- Ga5AlN6 (space group Cm): HSE06@PBE theoretical E_gap 3.57 eV
- Ti4CN3 (space group Pmmm, no. 47): r2SCAN theoretical E_gap 0.00 eV
- ScNbH2 (space group Pmmm, no. 47), +1.6% uniaxial strain along [100]: PBEsol theoretical E_gap 0.00 eV
- CdMg4SSe4 (space group Imm2, no. 44): HSEsol theoretical E_gap 3.06 eV
- CsGeI3 (space group R3m, no. 160): GW (G₀W₀@PBE) theoretical E_gap 0.75 eV; vs measured: band gap 1.63 eV
- LaLuScAlO6 (space group R3, no. 146): mBJ theoretical E_gap 4.37 eV
- ZrO2 (space group P42/nmc), -0.5% uniaxial strain along [001]: GW (G₀W₀@LDA) theoretical E_gap 5.69 eV; vs measured: unstrained ZrO2 (tetragonal, P42/nmc): band gap 5.8 eV
- LaLuO3 (space group P3m1, no. 156), +1.5% biaxial strain in the (0001) plane: HSE06@PBE theoretical E_gap 5.87 eV; vs measured: unstrained LaLuO3 (perovskite, Pnma): optical gap 5.6 eV
- MgZn2O3 (space group Cmc21): HSE06@PBE theoretical E_gap 3.23 eV; vs measured: MgZn2O3 (alloy, P63mc): band gap 3.99 eV (film, optical transmission)
- Sr2ZrTiO6 (space group P4/mmm): PW91 theoretical E_gap 1.76 eV
- BaSrTi2O6 (space group P4/mmm): HSE06 theoretical E_gap 3.20 eV; vs measured: Ba0.5Sr0.5TiO3 (alloy, Pm-3m): optical gap 3.2 eV (film, spin-coated at 8000 rpm on Si(100), annealed 850 C, reflectance Tauc plot)
- W3MoSe6Te2 (space group Pmm2, no. 25), +1.8% shear strain between [010] and [001]: GW (G₀W₀@PBE) theoretical E_gap 1.07 eV
- Ba2TiPbO6 (space group P4/mmm, no. 123): rev-vdW-DF2 theoretical E_gap 0.33 eV
- MgZnSe2 (space group P3m1, no. 156): PBE theoretical E_gap 1.55 eV
- C14 HfAl2, +2% biaxial strain in the (0001) plane: AM05 theoretical E_gap 0.00 eV
- α-cristobalite SiO2 (space group P41212), -1% uniaxial strain along [001]: HSE06@PBE theoretical E_gap 7.42 eV; vs measured: unstrained SiO2 (amorphous, fused silica): band gap 9.0 eV (298 K)